Computed values

DFT (r2SCAN) predicts that Lu₂Si₂O₇ (lutetium disilicate) (#12) (under 16 GPa) has a static ε_r of 8.8.
BLYP gives zinc-blende boron monophosphide (#216) (-1% strain applied along the [110] axis) a static ε_r of 8.9. In the lab, unstrained BP (F-43m) shows a static permittivity of 11.
DFT (r2SCAN) predicts that CuCNS (#186) (under biaxial strain of +1% in the (101̄0) plane, other dimensions fixed) has a static ε_r of 5.3.
DFT (r2SCAN) gives Li₂Ta₂SeS₃ (#156) (-1.5% strain applied along the [11̄00] axis) a static ε_r of 14.2.
r2SCAN+D3(BJ)-ATM predicts that TiSiO₄ (titanium orthosilicate) (#119) has a static ε_r of 14.1. In experiments on Ti0.5Si0.5O2 (alloy), the static permittivity is 23 (sol-gel film calcined at 600 C, 0.5 kHz to 13 MHz, approximate).
DFT-PBEsol gives CsAcSe2 (R-3m) a static ε_r of 12.1.
DFT (r2SCAN) gives In3GaAl2P4As2 (Cm) a static ε_r of 11.9.
DFT (r2SCAN) predicts that KHBrI (#6) has a static ε_r of 5.7.
DFT (LDA) predicts that KIBr₂ (#194) has a static ε_r of 5.6.
DFT-PBEsol predicts that Al₂Se₂Te (#109) has a static ε_r of 8.7.
DFT-PBEsol gives In2AlGaSe6 (P1) (at 4 GPa) (remark: doubtful) a static ε_r of 12.9.
DFT-PBEsol predicts that GaAl₅PAs₅ (#156) (under biaxial strain of +2.4% in the (0001) plane, other dimensions fixed) (remark: doubtful) has a static ε_r of 12.5.
DFT-PBEsol gives CsRbLiRhBr6 (P3m1) a static ε_r of 8.3.
DFT-PBEsol predicts that Al2SeS (Pmn21) has a static ε_r of 9.4.
DFT-PBEsol gives LiScTe2 (P-3m1) (remark: doubtful) a static ε_r of 24.2.
DFT-PBEsol predicts that InGa2AlAs4 (Cm) (on the lattice of InGa2AlP4) (remark: doubtful) has a static ε_r of 13.1.
DFT-PBEsol gives K₂CdBrCl₃ (#8) a static ε_r of 8.0.
DFT (r2SCAN) gives Sr₂PtO₄ (#65) a static ε_r of 10.3.
DFT-PBEsol gives ZnAlBO₄ (#82) a static ε_r of 7.0.
DFT-PBEsol predicts that Ga₂AlBP₄ (#160) (-1.5% (112̄0) biaxial strain) (remark: doubtful) has a static ε_r of 11.7.
DFT-PBEsol gives CsRb₂MgBr₅ (#71) (-1.5% (100) biaxial strain) a static ε_r of 7.1.
DFT (r2SCAN) predicts that BaZnO₂ (barium zinc oxide) (#152) (-1.2% strain applied along the [0001] axis) has a static ε_r of 13.4.
DFT (r2SCAN) gives CaIn₂PbBr₆ (#146) a static ε_r of 17.8.
DFT-PBEsol predicts that ferroelectric lithium metaniobate (-2% (0001) biaxial strain) has a static ε_r of 35.2. As measured, unstrained LiNbO3 (R3c) has a static permittivity of 28 (single crystal, 298 K, component along modulating field).
DFT-PBEsol predicts that NaBa₂AgBr₆ (#146) has a static ε_r of 7.6.
DFT-PBEsol gives indium orthovanadate-V (+0.75% (100) biaxial strain) a static ε_r of 32.2.
DFT-PBEsol predicts that ZnInGaSe₂STe (#1) (remark: doubtful) has a static ε_r of 11.5.
DFT (r2SCAN) gives Zn₆Se₂TeS₃ (#1) a static ε_r of 9.4.
BLYP predicts that Ba₂SeH₂ (#164) (under 8 GPa) has a static ε_r of 9.2.
DFT-PBEsol gives KLiBe2As2 (P-3m1) a static ε_r of 13.5.
DFT-PBEsol predicts that Cs₂PbCl₂At₂ (#139) (+1% strain applied along the [110] axis) has a static ε_r of 11.7.
DFT (r2SCAN) predicts that HfSnO₄ (#141) has a static ε_r of 28.4.